DFT results

DFT (PBE) run on CrTlRb2Se3 (Ama2) finished: volume = 35.9 Å³ per atom
DFT (r2SCAN) run on cobalt oxyhydroxide (R3m) finished: volume = 7.7 Å³ per atom; vs measured: CoO(OH) (P63/mmc): volume 7.77 Å³/atom (diffraction)
DFT (PBE) run on NaBi(IO3)4 (P1) finished: volume = 17.3 Å³ per atom; vs measured: NaBi(IO3)4 (Cc): volume 15.65 Å³/atom (273 K, diffraction)
HSE06+D3 run on Cu2BI5 (C2) finished: volume = 28.8 Å³ per atom